First-principles data

At the DFT (PBE) level, CrS2 in Pa-3 shows a largest site-resolved magnetic moment of 2.24 μB, a net magnetization of 0.51 T, a Fermi-level spin polarization magnitude of 42 % and an E(lowest non-FM order) − E(FM) of 67 meV per magnetic atom.

At the DFT (r2SCAN) level, orthorhombic YbPdGa2 in Cmcm shows an E_f of -0.77 eV atom⁻¹.

According to r²SCAN+rVV10, Tl2Ag3InTe4 in Pmc21 has an average volume per atom of 29.6 Å³/atom.

At the DFT (r2SCAN) level, tetragonal Th2NbO5 in I4/m shows an E_f of -3.56 eV atom⁻¹.

At the DFT (r2SCAN) level, orthorhombic TlAg2BS3 in Pmmn shows an E_f of -0.35 eV atom⁻¹.

At the r²SCANh level, triclinic HgSi2O5 in P1 shows an average volume per atom of 17.0 Å³/atom.

According to DFT (r2SCAN), orthorhombic SrThF6 in Cmmm has an E_f of -4.41 eV atom⁻¹.

At the r²SCAN+rVV10 level, monoclinic LiTlCl4 in C2/m shows an average volume per atom of 23.8 Å³/atom.

According to hybrid DFT (HSE06), tetragonal CsSrF3 in P4/mbm has a computed Eg^dir of 8.48 eV.

According to DFT (r2SCAN), tetragonal EuNbO2N in P4/mmm has a computed electronic band gap of 0.00 eV.

At the r²SCAN+rVV10 level, monoclinic MnSb2S4 shows an average volume per atom of 23.5 Å³/atom. When MnSb2S4 (Pnma) is measured, the volume is 22.45 Å³/atom (diffraction).

At the DFT (r2SCAN) level, Ti2MnAl in Fm-3m shows a largest site-resolved magnetic moment of 0.85 μB, a net magnetization of 0.01 T and a Fermi-level spin polarization magnitude of 18 %.

At the DFT (PBE) level, monoclinic Cs4PdSn4 in C2/c shows an average volume per atom of 43.9 Å³/atom.

According to DFT (r2SCAN), tetragonal W4CoB in I422 has a largest site-resolved magnetic moment of 0.90 μB, a net magnetization of 0.17 T, a Fermi-level spin polarization magnitude of 12 % and an E(lowest non-FM order) − E(FM) of 2 meV per magnetic atom.

According to r²SCAN0, cubic BeCl2 in P-43n has an E_f of -1.66 eV atom⁻¹. In experiments on BeCl2 (phase not stated), the formation enthalpy is -511.7 kJ/mol (298 K).

According to DFT (PBE), Na2CO2I2 in C2/m has a ρ_calc of 2.30 g/cm3, a signed distance to the hull of all other phases (positive above) of 29 meV per atom and an atomisation energy per atom of 3.98 eV atom⁻¹.